ordered W0.75Mo0.25S0.5Se1.5 in P3m1, trigonal, ε_[1-100] = -3%, uniaxial; PBE+D3(BJ); lattice parameter a 3.180 Å; lattice parameter c 25.32 Å; mass density 8.722 g/cc; mean nearest-neighbour (NN) spacing 2.471 Å; shortest W nearest-neighbour distance 2.396 Å; maximum distance from W to its first-shell neighbors 2.539 Å
VSSe in P-6m2, hexagonal, ε_biax = -2% in the (0001) plane; PBE+D3(BJ); lattice parameter a 3.151 Å; lattice parameter c 12.04 Å; mass density 5.197 g/cc; mean nearest-neighbour (NN) spacing 2.398 Å; shortest S nearest-neighbour distance 2.346 Å; maximum distance from S to its first-shell neighbors 2.346 Å
BaMnSb2 in I4/mmm, tetragonal; PBE (remark: not the ground state); lattice parameter a 4.484 Å; lattice parameter c 24.62 Å; mass density 5.847 g/cc; mean nearest-neighbour (NN) spacing 3.069 Å; shortest Mn nearest-neighbour distance 2.754 Å; maximum distance from Mn to its first-shell neighbors 2.754 Å; vs measured: a = 4.53, c = 24.34 Å (diffraction)
ordered Cd0.75Zn0.25Se in P21, monoclinic, ε_[001] = +1%, uniaxial; r2SCAN; lattice parameter a 7.341 Å; unit-cell parameter b 6.916 Å; lattice parameter c 8.604 Å; mass density 5.462 g/cc; mean nearest-neighbour (NN) spacing 2.556 Å; shortest Se nearest-neighbour distance 2.457 Å
Si-XII, ε_biax = -2% in the (0001) plane; PBE; lattice parameter a 9.252 Å; lattice parameter c 5.733 Å; mass density 2.634 g/cc; mean nearest-neighbour (NN) spacing 2.345 Å; shortest Si nearest-neighbour distance 2.345 Å; maximum distance from Si to its first-shell neighbors 2.413 Å; vs measured: unstrained Si (α): density 2.33 g/cm³ (298 K)
CoNi3Si4 in R3, rhombohedral; PBE; lattice parameter a 6.360 Å; lattice parameter c 7.726 Å; mass density 6.393 g/cc; mean nearest-neighbour (NN) spacing 2.352 Å; shortest Ni nearest-neighbour distance 2.363 Å; maximum distance from Ni to its first-shell neighbors 2.778 Å
Co2PdNi in Cmmm, orthorhombic; PBEsol; lattice parameter a 5.017 Å; unit-cell parameter b 7.280 Å; lattice parameter c 2.540 Å; mass density 10.13 g/cc; mean nearest-neighbour (NN) spacing 2.508 Å
SbFeO3 in R3m, -0.75% uniaxial strain along [0001]; r2SCAN; lattice parameter a 5.638 Å; lattice parameter c 7.067 Å; mass density 5.777 g/cc; mean nearest-neighbour (NN) spacing 1.940 Å; shortest Fe nearest-neighbour distance 1.918 Å; maximum distance from Fe to its first-shell neighbors 1.918 Å
Sr2RuSnO6 in I4/m, tetragonal; PBEsol; lattice parameter a 5.587 Å; lattice parameter c 8.117 Å; mass density 6.436 g/cc; mean nearest-neighbour (NN) spacing 2.108 Å
2H-SnS2 in P-3m1, trigonal, ε_biax = +1.6% in the (0001) plane; PBE+D3(BJ); lattice parameter a 3.726 Å; mass density 4.421 g/cc; mean nearest-neighbour (NN) spacing 2.599 Å; shortest S nearest-neighbour distance 2.599 Å; maximum distance from S to its first-shell neighbors 2.599 Å; vs measured: unstrained SnS2 (CdI2 type, P-3m1): a = 3.646, c = 5.88 Å; unstrained SnS2 (P-3m1): density 4.5 g/cm³ (288 to 298 K)
K2AuAlI6 in P4/mmm, at 2 GPa; PBE; lattice parameter a 5.632 Å; lattice parameter c 11.48 Å; mass density 4.847 g/cc; mean nearest-neighbour (NN) spacing 2.994 Å; shortest Al nearest-neighbour distance 2.691 Å; maximum distance from Al to its first-shell neighbors 2.816 Å
ordered W0.25Mo0.75N in Imm2, orthorhombic; LDA; lattice parameter a 2.836 Å; unit-cell parameter b 11.30 Å; lattice parameter c 4.911 Å; mass density 11.14 g/cc; mean nearest-neighbour (NN) spacing 2.149 Å; shortest Mo nearest-neighbour distance 2.153 Å
La2Au2SnAs in P-6m2, hexagonal; PBE; lattice parameter a 4.671 Å; lattice parameter c 8.136 Å; mass density 9.349 g/cc; mean nearest-neighbour (NN) spacing 2.913 Å; shortest As nearest-neighbour distance 2.697 Å; maximum distance from As to its first-shell neighbors 2.697 Å
ScGe2SbTe5 in P3m1, trigonal, ε_biax = -1% in the (0001) plane; rev-vdW-DF2; lattice parameter a 4.172 Å; lattice parameter c 17.20 Å; mass density 6.085 g/cc; mean nearest-neighbour (NN) spacing 2.921 Å; shortest Sb nearest-neighbour distance 2.965 Å; maximum distance from Sb to its first-shell neighbors 3.258 Å
CsCl-type CsAu in Pm-3m; PBE; lattice parameter a 4.372 Å; mass density 6.556 g/cc; mean nearest-neighbour (NN) spacing 3.786 Å; shortest Au nearest-neighbour distance 3.786 Å; maximum distance from Au to its first-shell neighbors 3.786 Å; vs measured: a = 4.258 Å (293 K, diffraction), density 7.065 g/cm³ (CsCl type)
ordered Ge0.625Si0.375 in R3m, rhombohedral; PBEsol; lattice parameter a 3.939 Å; lattice parameter c 38.58 Å; mass density 4.299 g/cc; mean nearest-neighbour (NN) spacing 2.399 Å
InGa2N3 in Cm, monoclinic, ε_biax = -1% in the (100) plane; PBE; lattice parameter a 5.795 Å; unit-cell parameter b 9.915 Å; lattice parameter c 5.724 Å; mass density 6.332 g/cc; mean nearest-neighbour (NN) spacing 1.987 Å; shortest Ga nearest-neighbour distance 1.930 Å
Mn3Co3AsSbP in P-6, at 2.5 GPa; PBE; lattice parameter a 6.134 Å; lattice parameter c 3.584 Å; mass density 8.094 g/cc; mean nearest-neighbour (NN) spacing 2.330 Å; shortest Mn nearest-neighbour distance 2.441 Å; maximum distance from Mn to its first-shell neighbors 3.078 Å
CdSiO3 in C2/m, monoclinic, ε_biax = -3% in the (100) plane; PBE; lattice parameter a 15.53 Å; unit-cell parameter b 2.905 Å; lattice parameter c 5.890 Å; mass density 4.717 g/cc; mean nearest-neighbour (NN) spacing 1.749 Å; shortest Cd nearest-neighbour distance 2.171 Å; vs measured: unstrained CdSiO3 (P21/c): density 4.928 g/cm³
chalcopyrite MgSiP2, ε_[001] = -1.6%, uniaxial; PBEsol; lattice parameter a 5.768 Å; lattice parameter c 9.915 Å; mass density 2.302 g/cc; mean nearest-neighbour (NN) spacing 2.320 Å; shortest P nearest-neighbour distance 2.246 Å; maximum distance from P to its first-shell neighbors 2.246 Å; vs measured: unstrained MgSiP2 (chalcopyrite, I-42d): a = 5.718 Å (298 K), density 2.3 g/cm³ (298 K, X-ray)
ordered PdGe0.5Si0.5 in P21, monoclinic, ε_biax = +1.6% in the (001) plane; PBEsol; lattice parameter a 5.031 Å; unit-cell parameter b 4.781 Å; lattice parameter c 4.991 Å; mass density 8.732 g/cc; mean nearest-neighbour (NN) spacing 2.501 Å; shortest Ge nearest-neighbour distance 2.622 Å
ZnSn2GeO4 in Cm, monoclinic, ε_biax = +1.2% in the (100) plane; PBE; lattice parameter a 5.486 Å; unit-cell parameter b 5.524 Å; lattice parameter c 9.541 Å; mass density 5.222 g/cc; mean nearest-neighbour (NN) spacing 2.059 Å; shortest Zn nearest-neighbour distance 2.068 Å
TiSiO4 in P2, monoclinic; PBEsol; lattice parameter a 5.822 Å; unit-cell parameter b 5.332 Å; lattice parameter c 9.239 Å; mass density 2.431 g/cc; mean nearest-neighbour (NN) spacing 1.676 Å; lattice parameter β (conventional cell) 90.07 °
alpha-quartz SiO2 in P3121, -1% biaxial strain in the (0001) plane; PBEsol; lattice parameter a 4.898 Å; lattice parameter c 5.452 Å; mass density 2.642 g/cc; mean nearest-neighbour (NN) spacing 1.620 Å; shortest O nearest-neighbour distance 1.620 Å; maximum distance from O to its first-shell neighbors 1.624 Å; vs measured: unstrained SiO2 (P3221): a = 4.914, c = 5.405 Å (298 K, X-ray diffraction); unstrained SiO2 (α-quartz (low quartz), P3121): density 2.65 g/cm³